MS1 run on delafossite KCeS2 finished: highest spin moment of any atom = 0.889 Bohr magnetons; vs experiment: ordered moment = 0.32 μB (delafossite, rhombohedral, for Ce, 0.072 K, neutron powder diffraction)